Relaxed structures from a DFT study of interstitial Ru in CdSe (P63mc)

They can include metastable forms and reference structures, such as a clean host or a free molecule. Learned potentials proposed many of the starting structures, and made any amorphous part.

A periodic cell (Cd24RuSe24, atomic moments summing to 1.8 μB), relaxed in r2SCAN+rVV10:
49
Lattice="8.6326 0 -7.0431 -4.3163 7.476 -7.0431 4.3163 7.476 7.0431" pbc="T T T"
Ru 4.809 7.435 -11.771
Cd 4.346 5.046 -10.474
Se 4.233 4.986 -7.862
Se 2.112 8.692 -7.863
Se 6.51 8.73 -7.807
Cd 6.425 6.203 -7.073
Cd -2.327 6.349 -7.061
Cd 4.287 9.943 -7.063
Cd 8.603 2.344 -7.017
Cd 2.029 6.182 -7.017
Cd 8.659 10.021 -6.983
Se 4.228 2.564 -4.461
Se -1.884 5.98 -4.462
Se 6.483 13.823 -4.49
Se 8.484 2.425 -4.384
Se 6.519 6.212 -4.423
Se 2.185 6.282 -4.378
Se 0.039 10.017 -4.423
Se 4.348 9.992 -4.416
Se 8.607 10.048 -4.36
Cd 8.681 4.98 -3.555
Cd 6.489 8.705 -3.566
Cd 4.345 5.028 -3.542
Cd 2.186 8.786 -3.514
Cd 4.4 12.483 -3.545
Cd 6.279 1.312 -3.428
Cd 0.268 4.814 -3.365
Cd -1.948 8.715 -3.367
Se 2.156 1.308 -1.014
Se 10.743 8.711 -0.962
Se -0.06 12.445 -0.958
Se 8.584 4.943 -0.924
Se 4.284 4.985 -0.903
Se 2.124 8.72 -0.879
Se 6.428 8.725 -0.921
Se 4.187 12.519 -0.922
Se -0.038 4.896 -0.784
Cd 6.443 6.234 -0.059
Cd 10.739 6.222 -0.091
Cd 8.604 9.94 -0.052
Cd 4.285 10.027 -0.092
Cd 4.273 2.498 -0.016
Cd 2.118 6.22 -0.038
Se 2.169 6.244 2.604
Se 6.535 6.202 2.575
Se 4.304 9.94 2.557
Cd 6.45 8.689 3.399
Cd 2.131 8.752 3.447
Cd 4.355 5.032 3.459

A periodic cell (Cd24RuSe24, charge -1, atomic moments summing to 1 μB), relaxed in r2SCAN+rVV10:
49
Lattice="8.6326 0 -7.0431 -4.3163 7.476 -7.0431 4.3163 7.476 7.0431" pbc="T T T"
Ru 4.841 7.779 -11.858
Cd 4.161 5.338 -10.651
Cd 2.345 8.401 -10.658
Se 4.253 4.979 -7.98
Se 2.174 8.687 -7.985
Se 6.473 8.746 -7.805
Cd 2.071 6.188 -7.119
Cd 6.428 6.189 -7.117
Cd 4.249 10.072 -7.111
Cd -2.371 6.357 -6.962
Cd 8.638 9.984 -6.947
Cd 7.175 14.087 -6.54
Se 4.532 2.452 -4.461
Se 6.389 6.33 -4.454
Se 0.185 10.084 -4.493
Se 2.078 6.092 -4.444
Se 4.245 9.866 -4.435
Se 8.727 2.64 -4.335
Se -1.93 6.343 -4.267
Se 8.683 10.171 -4.333
Se 5.973 13.409 -4.295
Cd 4.306 4.935 -3.595
Cd 2.145 8.566 -3.552
Cd 6.527 8.85 -3.578
Cd 0.054 4.684 -3.471
Cd 3.84 12.234 -3.354
Cd 8.446 5.172 -3.333
Cd -1.856 8.993 -3.346
Se 2.222 1.267 -1.08
Se 10.744 8.694 -0.98
Se -0.039 12.393 -0.981
Se -0.069 4.829 -0.856
Se 4.315 4.982 -0.945
Se 2.082 8.655 -0.908
Se 6.46 8.7 -0.927
Se 8.853 5.096 -0.786
Se 4.116 12.459 -0.752
Cd 4.333 2.467 -0.096
Cd 2.092 6.139 -0.095
Cd 6.561 6.148 -0.121
Cd 4.268 9.911 -0.097
Cd 0.024 2.27 0.022
Cd 8.624 9.965 -0.049
Se 1.972 6.207 2.547
Se 6.327 6.232 2.527
Se 4.348 9.778 2.546
Cd 6.656 8.71 3.336
Cd 4.158 5.087 3.444
Cd 2.112 8.685 3.437

A periodic cell (Cd24RuSe24, atomic moments summing to 1.8 μB), relaxed in r2SCAN+rVV10:
49
Lattice="8.6326 0 -7.0431 -4.3163 7.476 -7.0431 4.3163 7.476 7.0431" pbc="T T T"
Ru 4.862 7.528 -11.777
Cd 4.266 5.102 -10.497
Se 4.238 4.991 -7.876
Se 2.13 8.674 -7.882
Se 6.538 8.728 -7.817
Cd 6.435 6.202 -7.078
Cd -2.33 6.374 -7.053
Cd 4.305 9.922 -7.073
Cd 8.628 2.301 -7.014
Cd 2.03 6.17 -7.029
Cd 8.678 10.016 -6.962
Se 4.275 2.539 -4.466
Se 6.386 13.748 -4.489
Se 8.485 2.453 -4.378
Se -1.944 5.948 -4.442
Se 6.497 6.23 -4.427
Se 2.176 6.26 -4.386
Se 0.097 10.043 -4.435
Se 4.345 9.979 -4.426
Se 8.611 10.067 -4.343
Cd 4.341 5.004 -3.555
Cd 8.66 5.022 -3.552
Cd 6.496 8.723 -3.56
Cd 6.323 1.24 -3.456
Cd 2.208 8.754 -3.513
Cd 4.295 12.457 -3.523
Cd -1.878 8.746 -3.375
Cd 0.247 4.834 -3.347
Se 2.19 1.317 -1.03
Se 8.576 4.929 -0.927
Se 4.285 4.99 -0.915
Se 2.129 8.707 -0.878
Se 6.435 8.734 -0.914
Se 10.749 8.691 -0.949
Se -0.058 12.445 -0.938
Se 4.169 12.512 -0.901
Se -0.037 4.872 -0.767
Cd 6.444 6.238 -0.07
Cd 10.728 6.202 -0.092
Cd 4.282 10.018 -0.077
Cd 8.616 9.951 -0.058
Cd 4.31 2.506 -0.029
Cd 2.117 6.207 -0.033
Se 6.489 6.226 2.565
Se 2.155 6.26 2.609
Se 4.302 9.957 2.569
Cd 6.463 8.716 3.381
Cd 4.33 5.049 3.481
Cd 2.13 8.768 3.462

A periodic cell (Cd24RuSe24, charge +1, atomic moments summing to 2.7 μB), relaxed in r2SCAN+rVV10:
49
Lattice="8.6326 0 -7.0431 -4.3163 7.476 -7.0431 4.3163 7.476 7.0431" pbc="T T T"
Ru 4.546 7.635 -11.79
Cd 4.331 4.895 -10.453
Cd 6.562 8.759 -10.352
Se 4.281 4.977 -7.859
Se 2.129 8.715 -7.859
Se 6.499 8.706 -7.776
Cd 2.11 6.215 -7.022
Cd 6.47 6.177 -7.027
Cd 4.299 9.946 -7.03
Se 8.53 2.601 -4.458
Se -2.121 6.103 -4.486
Se 6.561 13.75 -4.471
Se 4.308 2.505 -4.435
Se 6.472 6.22 -4.392
Se 2.186 6.272 -4.388
Se -0.023 9.942 -4.407
Se 4.333 10.015 -4.396
Se 8.619 9.96 -4.399
Cd 0.155 4.927 -3.462
Cd 4.32 4.975 -3.518
Cd 8.684 5.165 -3.477
Cd 6.46 8.714 -3.541
Cd 2.176 8.773 -3.529
Cd 4.329 12.484 -3.505
Cd 6.38 1.294 -3.413
Se 2.174 1.252 -0.989
Se 10.73 8.689 -0.964
Se -0.034 12.425 -0.973
Se -0.034 4.912 -0.861
Se 8.613 4.947 -0.879
Se 4.299 4.968 -0.886
Se 2.146 8.705 -0.895
Se 6.452 8.717 -0.903
Se 4.287 12.479 -0.889
Cd -0.03 2.361 -0.098
Cd 2.123 6.206 -0.068
Cd 6.454 6.228 -0.053
Cd 10.785 6.21 -0.095
Cd 4.3 9.97 -0.062
Cd 2.076 13.726 -0.125
Cd 4.269 2.492 0
Cd 8.61 9.936 -0.025
Cd 0.047 9.99 0.018
Se 2.207 6.236 2.574
Se 6.524 6.232 2.587
Se 4.306 9.989 2.581
Cd 4.365 4.978 3.43
Cd 2.167 8.725 3.444
Cd 6.46 8.728 3.418

A periodic cell (Cd24RuSe24, charge +2), relaxed in HSE06:
49
Lattice="8.6326 0 -7.0431 -4.3163 7.476 -7.0431 4.3163 7.476 7.0431" pbc="T T T"
Ru 4.324 7.479 -13.255
Se 4.39 4.885 -7.833
Se 2.027 8.686 -7.84
Se 6.511 8.846 -7.831
Cd 2.269 6.202 -7.008
Cd 6.417 6.347 -7.013
Cd 4.227 9.86 -7.012
Cd 4.413 2.369 -6.92
Cd -0.144 9.941 -6.915
Cd 8.683 10.116 -6.92
Se 8.621 2.134 -4.558
Se -2.446 6.434 -4.562
Se 6.801 13.865 -4.579
Se 6.439 6.165 -4.391
Se 2.113 6.309 -4.387
Se 4.412 9.976 -4.39
Se 4.227 2.484 -4.295
Se 8.71 9.9 -4.294
Se 0.052 10.064 -4.292
Cd 8.607 4.855 -3.692
Cd -0.087 5.065 -3.685
Cd 4.437 12.503 -3.69
Cd 4.235 4.996 -3.492
Cd 6.533 8.654 -3.49
Cd 2.223 8.802 -3.478
Cd 2.058 1.263 -3.413
Cd 6.359 1.284 -3.401
Cd 10.849 8.616 -3.42
Cd -2.045 8.808 -3.391
Cd 8.661 12.345 -3.394
Cd 0.078 12.556 -3.425
Se 8.418 4.809 -1.027
Se -0.053 5.234 -1.021
Se 4.548 12.363 -1.027
Se 4.196 4.928 -0.848
Se 6.576 8.647 -0.847
Se 2.165 8.838 -0.838
Se 1.948 1.16 -0.707
Se 10.97 8.573 -0.709
Se 0.022 12.69 -0.715
Cd -0.047 2.877 -0.092
Cd 10.465 5.988 -0.108
Cd 2.512 13.551 -0.097
Cd 6.353 6.166 -0.005
Cd 2.154 6.347 0.002
Cd 4.423 9.891 0
Se 2.159 6.15 2.658
Se 6.548 6.273 2.653
Se 4.263 10.008 2.658

A periodic cell (Cd24RuSe24, charge +1, net moment 3 μB), relaxed in HSE06:
49
Lattice="8.6326 0 -7.0431 -4.3163 7.476 -7.0431 4.3163 7.476 7.0431" pbc="T T T"
Ru 4.317 7.49 -13.229
Cd 4.337 4.907 -10.457
Se 2.108 8.702 -7.889
Se 6.459 8.767 -7.883
Se 4.339 4.914 -7.844
Cd 6.311 13.536 -7.113
Cd 2.213 6.226 -7.007
Cd 6.411 6.289 -6.997
Cd -0.08 9.912 -7.007
Cd 4.264 9.924 -7.002
Cd 8.642 9.969 -6.986
Se 8.639 2.414 -4.471
Se 6.464 6.207 -4.369
Se -2.261 6.292 -4.429
Se 2.164 6.268 -4.379
Se 0.034 9.975 -4.372
Se 4.368 9.982 -4.375
Se 6.604 13.749 -4.43
Se 4.285 2.485 -4.33
Se 8.67 9.934 -4.348
Cd 8.637 4.943 -3.575
Cd -0.037 5.048 -3.615
Cd 4.386 12.498 -3.597
Cd 2.114 1.264 -3.457
Cd 6.443 1.277 -3.47
Cd 4.293 4.988 -3.488
Cd 6.505 8.697 -3.493
Cd 10.824 8.692 -3.461
Cd -2.1 8.769 -3.463
Cd 2.205 8.756 -3.493
Cd 0.043 12.469 -3.533
Se -0.026 5.204 -0.955
Se 8.509 4.909 -0.923
Se 2.175 8.769 -0.851
Se 4.437 12.413 -0.935
Se 0 12.46 -0.869
Se 2.022 1.213 -0.79
Se 4.264 4.935 -0.844
Se 6.507 8.69 -0.85
Se 10.881 8.678 -0.788
Cd -0.031 2.82 -0.094
Cd 2.32 13.548 -0.068
Cd 6.397 6.212 0.022
Cd 2.189 6.291 0.026
Cd 4.362 9.938 0.024
Cd 8.67 9.881 0.077
Se 2.17 6.212 2.67
Se 6.51 6.26 2.666
Se 4.299 10.002 2.67

A periodic cell (Cd24RuSe24, net moment 2 μB), relaxed in HSE06:
49
Lattice="8.6326 0 -7.0431 -4.3163 7.476 -7.0431 4.3163 7.476 7.0431" pbc="T T T"
Ru 4.402 7.518 -11.684
Cd 4.366 5.066 -10.386
Cd 2.213 8.708 -10.4
Cd 6.468 8.72 -10.347
Se 4.294 4.964 -7.784
Se 2.133 8.719 -7.793
Se 6.501 8.718 -7.75
Cd 4.345 2.439 -6.993
Cd 2.122 6.217 -6.958
Cd 6.463 6.201 -6.952
Cd -0.071 9.944 -6.993
Cd 4.309 9.948 -6.96
Cd 8.664 10.026 -6.964
Se 8.637 2.589 -4.491
Se -2.047 6.205 -4.528
Se 6.448 13.692 -4.502
Se 4.408 2.477 -4.361
Se -0.058 9.923 -4.359
Se 2.173 6.229 -4.321
Se 6.476 6.262 -4.317
Se 4.311 9.973 -4.323
Se 8.645 10.075 -4.336
Cd 0.043 4.943 -3.459
Cd 4.331 4.961 -3.483
Cd 8.649 5.05 -3.465
Cd 2.132 8.741 -3.489
Cd 6.518 8.769 -3.495
Cd 4.32 12.469 -3.489
Se 2.161 1.256 -0.987
Se 10.756 8.698 -0.967
Se -0.01 12.432 -0.975
Se 8.629 4.941 -0.852
Se 4.308 12.479 -0.872
Se -0.053 4.942 -0.848
Se 4.29 4.957 -0.839
Se 2.133 8.718 -0.843
Se 6.483 8.717 -0.847
Cd -0.021 2.389 -0.075
Cd 10.817 6.223 -0.091
Cd 2.092 13.737 -0.112
Cd 2.11 6.205 -0.028
Cd 6.466 6.21 -0.032
Cd 4.309 9.975 -0.043
Se 2.154 6.245 2.617
Se 6.495 6.218 2.612
Se 4.343 9.975 2.603
Cd 4.324 4.97 3.424
Cd 2.166 8.748 3.436
Cd 6.517 8.73 3.415

A periodic cell (Cd24RuSe24, charge +1, net moment 3 μB), relaxed in HSE06:
49
Lattice="8.6326 0 -7.0431 -4.3163 7.476 -7.0431 4.3163 7.476 7.0431" pbc="T T T"
Ru 4.321 7.515 -13.258
Cd 6.518 8.815 -10.452
Cd 4.358 4.899 -10.434
Se 4.351 4.855 -7.818
Se 2.08 8.692 -7.841
Se 6.461 8.74 -7.837
Cd 6.398 13.442 -7.157
Cd 8.598 2.83 -7.02
Cd 2.228 6.197 -7.003
Cd 6.407 6.258 -6.97
Cd -0.152 9.864 -6.993
Cd 4.255 9.914 -7
Cd 8.678 9.897 -6.958
Se -2.412 6.418 -4.549
Se 6.776 13.887 -4.504
Se 8.633 2.488 -4.378
Se 2.126 6.301 -4.377
Se 0.029 9.956 -4.373
Se 4.407 10.04 -4.372
Se 4.249 2.486 -4.286
Se 6.438 6.216 -4.342
Se 8.71 9.922 -4.315
Cd -0.132 5.13 -3.682
Cd 4.485 12.596 -3.695
Cd 4.25 5.002 -3.478
Cd 8.638 4.994 -3.537
Cd 6.519 8.71 -3.492
Cd 2.237 8.803 -3.508
Cd 2.041 1.289 -3.441
Cd 6.438 1.351 -3.409
Se -0.058 5.173 -0.994
Se 4.466 12.422 -1.009
Se 8.517 4.913 -0.886
Se 2.214 8.744 -0.868
Se 0.019 12.338 -0.935
Se 1.933 1.149 -0.763
Se 4.251 4.897 -0.833
Se 6.549 8.681 -0.844
Se 10.971 8.598 -0.734
Cd 2.28 13.481 -0.176
Cd 6.379 6.204 0.021
Cd 2.162 6.266 -0.004
Cd 4.397 9.947 -0.017
Cd 8.735 9.813 0.127
Se 4.268 10.068 2.635
Se 2.181 6.222 2.652
Se 6.528 6.289 2.665
Cd 4.372 4.979 3.46
Cd 2.243 8.678 3.624

A periodic cell (Cd24RuSe24, charge +4, net moment 2 μB), relaxed in HSE06 with forces of up to 0.14 eV/Å left:
49
Lattice="8.6326 0 -7.0431 -4.3163 7.476 -7.0431 4.3163 7.476 7.0431" pbc="T T T"
Ru 4.363 7.45 -13.051
Se 4.43 4.914 -7.884
Se 2.019 8.691 -7.896
Se 6.529 8.886 -7.863
Cd 2.327 6.233 -7.067
Cd 6.425 6.398 -7.067
Cd 4.221 9.834 -7.075
Cd 4.384 2.412 -6.941
Cd -0.103 9.977 -6.917
Se 6.883 13.934 -4.653
Se 8.669 2.043 -4.609
Se -2.457 6.498 -4.616
Se 2.16 6.333 -4.45
Se 4.4 9.912 -4.455
Se 6.392 6.241 -4.448
Se 4.209 2.536 -4.321
Se 8.714 9.89 -4.303
Se 0.128 10.106 -4.305
Cd 0.297 4.856 -3.504
Cd 4.258 5.037 -3.483
Cd 8.585 5.298 -3.537
Cd 6.516 8.699 -3.469
Cd 2.236 8.767 -3.455
Cd 4.036 12.251 -3.511
Cd 2.109 1.258 -3.387
Cd 6.322 1.37 -3.431
Cd 10.852 8.654 -3.385
Cd -1.937 8.879 -3.393
Cd 8.683 12.3 -3.416
Cd 0.067 12.565 -3.376
Se 8.398 4.824 -0.986
Se -0.004 5.267 -0.954
Se 4.599 12.323 -0.979
Se 4.205 4.941 -0.858
Se 6.589 8.65 -0.847
Se 2.191 8.84 -0.833
Se 1.959 1.164 -0.662
Se 10.968 8.605 -0.674
Se 0.056 12.691 -0.648
Cd 10.468 5.995 -0.172
Cd -0.053 2.905 -0.102
Cd 2.575 13.543 -0.136
Cd 6.335 6.188 0.004
Cd 2.214 6.373 0.037
Cd 4.44 9.855 0.031
Cd 0.08 10.074 0.126
Se 2.209 6.199 2.686
Se 6.499 6.3 2.664
Se 4.294 9.944 2.681

A periodic cell (Cd24RuSe24, charge -2), relaxed in HSE06:
49
Lattice="8.6326 0 -7.0431 -4.3163 7.476 -7.0431 4.3163 7.476 7.0431" pbc="T T T"
Ru 4.864 7.785 -11.877
Cd 4.192 5.424 -10.659
Cd 2.426 8.34 -10.658
Se 4.219 4.995 -7.973
Se 2.171 8.661 -7.973
Se 6.487 8.727 -7.741
Cd 6.434 6.147 -7.132
Cd 2.014 6.167 -7.093
Cd 4.246 10.071 -7.137
Cd 8.655 10.008 -6.961
Cd 8.669 2.149 -6.922
Cd -2.469 6.43 -6.919
Cd 7.259 14.134 -6.501
Se 4.567 2.435 -4.49
Se 6.391 6.338 -4.453
Se 0.179 10.073 -4.501
Se 2.084 6.051 -4.415
Se 4.216 9.879 -4.437
Se 8.687 10.2 -4.349
Se 5.97 13.387 -4.311
Se 8.837 2.618 -4.221
Se -1.843 6.457 -4.228
Cd 4.326 4.908 -3.599
Cd 2.136 8.539 -3.579
Cd 6.519 8.881 -3.607
Cd -0.022 4.693 -3.452
Cd 8.454 5.146 -3.389
Cd -1.828 8.996 -3.267
Cd 3.841 12.26 -3.347
Se 2.241 1.292 -1.122
Se 10.727 8.689 -1.007
Se -0.07 12.383 -1.024
Se 4.318 4.973 -0.948
Se 2.075 8.632 -0.928
Se 6.436 8.726 -0.946
Se -0.075 4.744 -0.822
Se 8.802 5.088 -0.827
Se 4.036 12.474 -0.739
Cd 4.331 2.448 -0.103
Cd 2.069 6.108 -0.118
Cd 6.551 6.171 -0.122
Cd 4.239 9.929 -0.098
Cd 8.633 9.967 -0.082
Se 1.978 6.242 2.522
Se 6.309 6.235 2.521
Se 4.36 9.798 2.539
Cd 6.683 8.716 3.311
Cd 4.135 5.08 3.42
Cd 2.113 8.71 3.43

A periodic cell (Cd24RuSe24, charge -1, net moment 1 μB), relaxed in HSE06 with forces of up to 0.15 eV/Å left:
49
Lattice="8.6326 0 -7.0431 -4.3163 7.476 -7.0431 4.3163 7.476 7.0431" pbc="T T T"
Ru 4.822 7.763 -11.85
Cd 4.169 5.316 -10.635
Cd 2.338 8.421 -10.644
Se 4.252 4.985 -7.96
Se 2.17 8.688 -7.968
Se 6.483 8.747 -7.818
Cd 2.066 6.189 -7.115
Cd 6.431 6.194 -7.115
Cd 4.258 10.058 -7.105
Cd -2.352 6.354 -6.969
Cd 8.64 9.989 -6.959
Cd 7.16 14.081 -6.548
Se 4.505 2.451 -4.466
Se 0.165 10.077 -4.488
Se 8.724 2.607 -4.364
Se 2.086 6.094 -4.44
Se 6.405 6.321 -4.447
Se 4.235 9.87 -4.427
Se -1.963 6.342 -4.292
Se 8.68 10.147 -4.345
Se 6.02 13.441 -4.284
Cd 4.313 4.936 -3.595
Cd 2.134 8.566 -3.553
Cd 6.517 8.847 -3.579
Cd 0.04 4.71 -3.487
Cd 8.462 5.142 -3.358
Cd -1.87 8.976 -3.358
Cd 3.875 12.252 -3.373
Se 2.217 1.266 -1.062
Se 10.765 8.704 -0.967
Se -0.025 12.409 -0.968
Se -0.064 4.849 -0.875
Se 4.315 4.976 -0.946
Se 2.084 8.655 -0.91
Se 6.459 8.707 -0.927
Se 8.807 5.077 -0.805
Se 4.125 12.447 -0.772
Cd 4.326 2.464 -0.092
Cd 2.099 6.141 -0.094
Cd 6.546 6.158 -0.106
Cd 4.266 9.909 -0.086
Cd 8.632 9.962 -0.057
Cd 0.032 2.296 0.009
Se 1.988 6.217 2.549
Se 6.328 6.227 2.544
Se 4.35 9.798 2.557
Cd 2.124 8.689 3.449
Cd 6.646 8.704 3.354
Cd 4.157 5.083 3.456

A periodic cell (Cd24RuSe24, charge +1, net moment 1 μB), relaxed in HSE06:
49
Lattice="8.6326 0 -7.0431 -4.3163 7.476 -7.0431 4.3163 7.476 7.0431" pbc="T T T"
Ru 4.32 7.506 -13.265
Cd 4.353 4.904 -10.452
Cd 6.508 8.811 -10.472
Se 2.085 8.691 -7.859
Se 6.458 8.736 -7.853
Se 4.343 4.865 -7.833
Cd 6.39 13.456 -7.16
Cd 8.601 2.814 -7.017
Cd 2.221 6.199 -7.008
Cd 6.406 6.258 -6.979
Cd -0.135 9.865 -7
Cd 4.255 9.91 -7.001
Cd 8.669 9.893 -6.963
Cd 4.409 2.356 -6.925
Se -2.394 6.402 -4.536
Se 6.751 13.867 -4.498
Se 8.635 2.517 -4.368
Se 2.129 6.287 -4.379
Se 0.028 9.954 -4.38
Se 4.391 10.031 -4.373
Se 4.258 2.483 -4.294
Se 6.43 6.23 -4.348
Se 8.704 9.92 -4.319
Cd -0.121 5.115 -3.668
Cd 4.465 12.577 -3.676
Cd 4.255 4.995 -3.477
Cd 8.627 5.022 -3.526
Cd 6.514 8.717 -3.486
Cd 2.225 8.788 -3.506
Cd 2.057 1.282 -3.444
Cd 6.454 1.34 -3.433
Se -0.056 5.164 -0.985
Se 4.455 12.416 -0.997
Se 8.508 4.915 -0.878
Se 2.207 8.737 -0.865
Se 0.01 12.339 -0.929
Se 1.945 1.153 -0.761
Se 4.25 4.899 -0.833
Se 6.544 8.683 -0.841
Se 10.956 8.608 -0.735
Cd 2.27 13.485 -0.171
Cd 6.374 6.204 0.027
Cd 2.157 6.262 0.002
Cd 4.391 9.942 -0.012
Se 4.281 10.058 2.642
Se 2.178 6.232 2.661
Se 6.521 6.28 2.672
Cd 4.364 4.975 3.465
Cd 2.241 8.687 3.619

A periodic cell (Cd24RuSe24, charge +1, net moment 3 μB), relaxed in HSE06 with forces of up to 0.15 eV/Å left:
49
Lattice="8.6326 0 -7.0431 -4.3163 7.476 -7.0431 4.3163 7.476 7.0431" pbc="T T T"
Ru 4.32 7.456 -13.189
Se 4.342 4.93 -7.872
Se 2.116 8.701 -7.911
Se 6.463 8.768 -7.91
Cd 2.218 6.228 -7.022
Cd 6.419 6.292 -7.017
Cd -0.034 9.938 -7.002
Cd 4.273 9.916 -7.018
Cd 8.625 9.98 -6.998
Se 8.642 2.406 -4.482
Se 6.47 6.217 -4.387
Se -2.231 6.269 -4.426
Se 2.182 6.268 -4.39
Se 8.656 9.926 -4.357
Se 0.04 9.992 -4.36
Se 4.356 9.97 -4.389
Se 6.576 13.73 -4.433
Se 4.293 2.495 -4.34
Cd 0.012 5.037 -3.585
Cd 8.633 4.954 -3.583
Cd 4.354 12.472 -3.579
Cd 2.142 1.258 -3.456
Cd 6.448 1.265 -3.501
Cd 4.316 4.993 -3.487
Cd 2.197 8.747 -3.489
Cd 6.491 8.703 -3.489
Cd 10.814 8.705 -3.458
Cd -2.099 8.755 -3.499
Cd 8.653 12.382 -3.451
Cd 0.028 12.475 -3.482
Se 8.492 4.905 -0.932
Se -0.013 5.175 -0.936
Se 4.442 12.396 -0.925
Se 2.08 1.224 -0.791
Se 4.266 4.953 -0.847
Se 6.484 8.692 -0.846
Se 10.834 8.694 -0.792
Se 2.158 8.767 -0.847
Se -0.01 12.499 -0.814
Cd -0.022 2.761 -0.121
Cd 10.582 6.099 -0.067
Cd 2.348 13.58 -0.064
Cd 6.396 6.215 0.036
Cd 2.188 6.289 0.044
Cd 4.338 9.927 0.047
Cd 8.631 9.914 0.067
Se 2.174 6.218 2.685
Se 6.497 6.253 2.681
Se 4.31 9.991 2.694

A periodic cell (Cd24RuSe24, charge +3, net moment 3 μB), relaxed in HSE06 with forces of up to 0.11 eV/Å left:
49
Lattice="8.6326 0 -7.0431 -4.3163 7.476 -7.0431 4.3163 7.476 7.0431" pbc="T T T"
Ru 4.413 7.844 -12.891
Se 4.393 4.806 -7.861
Se 2.134 8.672 -7.935
Se 6.462 8.765 -7.898
Cd 6.415 13.407 -7.177
Cd 2.31 6.197 -7.098
Cd 4.267 9.94 -7.077
Cd 6.354 6.301 -7.004
Cd -0.021 9.872 -6.995
Se -2.44 6.463 -4.584
Se 7.007 13.99 -4.63
Se 8.678 2.562 -4.495
Se 2.19 6.299 -4.472
Se 6.4 6.256 -4.384
Se 0.112 9.971 -4.389
Se 4.412 9.963 -4.442
Se 4.223 2.491 -4.261
Se 8.729 9.875 -4.317
Cd 0.077 5.077 -3.642
Cd 6.427 1.394 -3.475
Cd 4.269 5.01 -3.464
Cd 8.594 5.182 -3.514
Cd 2.265 8.733 -3.493
Cd 2.05 1.291 -3.351
Cd 6.528 8.726 -3.447
Cd -2.027 8.881 -3.438
Cd 3.959 12.262 -3.431
Cd 8.709 12.31 -3.414
Cd 10.878 8.682 -3.343
Se -0.033 5.355 -1.024
Se 8.509 4.945 -0.902
Se 2.257 8.761 -0.866
Se 0.016 12.303 -0.919
Se 4.461 12.393 -0.898
Se 4.253 4.888 -0.832
Se 6.559 8.667 -0.819
Se 1.968 1.164 -0.622
Se 11.039 8.617 -0.595
Cd 0.011 2.989 -0.209
Cd 2.239 13.428 -0.172
Cd 6.365 6.196 0.028
Cd 2.232 6.311 0.033
Cd 0.063 9.838 0.082
Cd 4.423 9.906 0.065
Cd 8.71 9.804 0.165
Se 2.177 6.25 2.68
Se 6.449 6.323 2.685
Se 4.273 10.047 2.715
Cd 4.319 4.972 3.478

A periodic cell (Cd24RuSe24, charge +4, net moment 2 μB), relaxed in DD-RSH-CAM:
49
Lattice="8.6326 0 -7.0431 -4.3163 7.476 -7.0431 4.3163 7.476 7.0431" pbc="T T T"
Ru 4.315 7.475 -13.112
Se 4.451 4.897 -7.886
Se 2.004 8.677 -7.908
Se 6.531 8.913 -7.858
Cd 2.351 6.222 -7.076
Cd 6.414 6.425 -7.066
Cd 4.206 9.817 -7.075
Cd 4.382 2.416 -6.913
Cd -0.108 9.961 -6.898
Cd 8.712 10.079 -6.891
Se 6.87 13.905 -4.682
Se 8.674 2.096 -4.636
Se -2.461 6.506 -4.634
Se 2.184 6.34 -4.463
Se 4.404 9.898 -4.458
Se 6.385 6.235 -4.449
Se 4.219 2.52 -4.294
Se 8.72 9.884 -4.276
Se 0.114 10.091 -4.288
Cd 0.292 4.89 -3.541
Cd 4.261 5.027 -3.474
Cd 8.573 5.273 -3.548
Cd 6.519 8.689 -3.461
Cd 2.235 8.768 -3.451
Cd 4.045 12.241 -3.525
Cd 2.104 1.256 -3.379
Cd 6.362 1.368 -3.446
Cd 10.864 8.652 -3.371
Cd -1.969 8.853 -3.396
Cd 8.726 12.317 -3.426
Cd 0.06 12.557 -3.379
Se 8.362 4.803 -0.993
Se -0.01 5.342 -0.996
Se 4.64 12.303 -0.998
Se 4.185 4.922 -0.845
Se 6.606 8.635 -0.835
Se 2.194 8.863 -0.826
Se 1.905 1.134 -0.643
Se 11 8.603 -0.638
Se 0.065 12.711 -0.648
Cd 10.45 5.972 -0.217
Cd -0.064 2.992 -0.104
Cd 2.621 13.504 -0.1
Cd 6.313 6.178 0.023
Cd 2.211 6.394 0.043
Cd 4.458 9.848 0.04
Se 2.201 6.197 2.695
Se 6.496 6.297 2.678
Se 4.296 9.954 2.692

A periodic cell (Cd24RuSe24, charge +3, net moment 1 μB), relaxed in DD-RSH-CAM with forces of up to 0.10 eV/Å left:
49
Lattice="8.6326 0 -7.0431 -4.3163 7.476 -7.0431 4.3163 7.476 7.0431" pbc="T T T"
Ru 4.353 7.508 -13.177
Cd 4.382 4.886 -10.439
Se 2.029 8.676 -7.88
Se 4.438 4.887 -7.843
Se 6.543 8.902 -7.834
Cd -1.744 6.039 -7.098
Cd 2.332 6.216 -7.032
Cd 6.431 6.401 -7.032
Cd 4.222 9.842 -7.043
Cd 4.433 2.381 -6.906
Cd -0.102 9.952 -6.901
Cd 8.72 10.136 -6.897
Se 6.89 13.905 -4.666
Se 8.679 2.143 -4.606
Se -2.419 6.498 -4.564
Se 6.421 6.209 -4.411
Se 2.133 6.311 -4.418
Se 4.431 9.933 -4.421
Se 4.25 2.492 -4.286
Se 8.749 9.919 -4.276
Se 0.127 10.108 -4.285
Cd -0.008 5.042 -3.664
Cd 8.59 4.993 -3.668
Cd 4.248 5.008 -3.493
Cd 6.57 8.682 -3.469
Cd 2.252 8.768 -3.463
Cd 4.12 12.328 -3.547
Cd 2.091 1.293 -3.361
Cd 6.394 1.302 -3.436
Cd -1.972 8.883 -3.385
Se 8.373 4.789 -1.043
Se -0.036 5.3 -1.031
Se 4.596 12.331 -0.982
Se 4.184 4.924 -0.854
Se 6.612 8.648 -0.835
Se 2.19 8.861 -0.829
Se 11.024 8.554 -0.656
Se 0.039 12.748 -0.67
Se 1.949 1.154 -0.645
Cd -0.051 2.949 -0.125
Cd 10.409 5.94 -0.102
Cd 6.33 6.169 -0.02
Cd 2.176 6.375 0.011
Cd 4.455 9.858 0.042
Se 6.511 6.326 2.647
Se 2.169 6.17 2.666
Se 4.286 10 2.695
Cd 4.384 5.115 3.643
Cd 2.24 8.623 3.654
